DFT results

When intermetallic Pd₅Ni (No. 123) is calculated with PET-OMat-S (machine-learned potential), the elastic modulus C44 is 78.65 GPa, the Poisson's ratio (Hill) is 0.362, the speed of sound (longitudinal, polycrystalline) is 4.528 km/s, the shear sound speed (polycrystalline) is 2.103 km/s and the Debye characteristic temperature from elastic data is 288.5 K.

We ran PBEsol+DMFT on Ni2TiAl (Fm-3m) and found that its maximum long-time d-shell magnetic moment in the paramagnetic phase is 0.111 μ_B, its maximum equal-time d-shell moment is 1.605 μ_B and its mass enhancement m*/m is 1.290.

We ran GGA-PBEsol on Sr2GaSi (Amm2) (remark: doubtful) and found that its electron-phonon resistivity at 300 K is 80.3 μΩ-cm.

We ran GGA-PBEsol on intermetallic Nb₆RhNi (No. 200) and found that its formation enthalpy is -0.18 eV atom⁻¹.

We ran MACE-MPA-0 (machine-learned potential) on magnesium cadmium zinc oxide (MgCd₂ZnO₄) (No. 160) (remark: without LO-TO splitting) and found that its top zone-centre optical mode is 557 cm⁻¹.

When iridium bismuth selenide (IrBiSe) (No. 198) is calculated with GGA-PBEsol, the theoretical bandgap energy is 0.56 eV.

When intermetallic TaNb₂Mo₂Rh (No. 107) is calculated with N12, the theoretical bandgap energy is 0.00 eV.

We ran PBEsol+D3 on lithium calcium nitride (Li₄CaN₂) (No. 141) and found that its CBM effective mass is 0.30 m₀.

When hafnium tin sulfide (HfSnS₂) (No. 166) is calculated with rev-vdW-DF2, the lowest zone-center optical phonon frequency (negative if imaginary) is 27.33 cm⁻¹.

We ran PET-OMat-S (machine-learned potential) on gadolinium rubidium sulfide (GdRbS₂) (No. 166) and found that its frequency of the highest optical mode at Γ in the computed cell is 255.1 cm⁻¹.

We ran DFT-LDA on full-Heusler AlFeCo₂ (-3.6% uniaxial strain along [001]) and found that its near-Fermi-level density of states (DOS, window half-width ≈ 0.2 eV) is 0.608 states/eV per atom, its average vF is 3.188 10⁵ m/s, its spin polarization near the Fermi level is -30.06 %, its largest on-site spin moment is 2.526 μ_B, its strain-induced change in total energy is 8.533 meV per atom and its axial stress under uniaxial loading (tensile positive) is -6.842 GPa. Experiment gives CoFe0.5Al0.5 (Pm-3m) an ordered moment of 2.68 μB (film, 10 nm, for Fe, 300 K, XMCD sum rules).

We ran GW (G₀W₀@PBEsol) on half-Heusler RuVSb (No. 216) and found that its theoretical minimum direct energy gap is 1.483 eV.

We ran DFT-LDA on AsAt₃ (No. 148) (at 6 GPa) and found that its V/N is 31.8 Å^3/atom.

We ran PBE0 on magnesium cadmium mercury telluride (MgCd₂HgTe₄) (No. 6) (at 6 GPa) and found that its theoretical minimum direct energy gap is 2.256 eV.

We ran SCAN+rVV10 on GeBiSe₃ (No. 162) and found that its harmonic average of the effective mass of holes over crystal directions is 0.312 m₀.

We ran HSE on NaAg4Br5 (I4/mmm) (+0.8% biaxial strain in the (001) plane) and found that its strain perpendicular to the (001) plane is -0.775 %.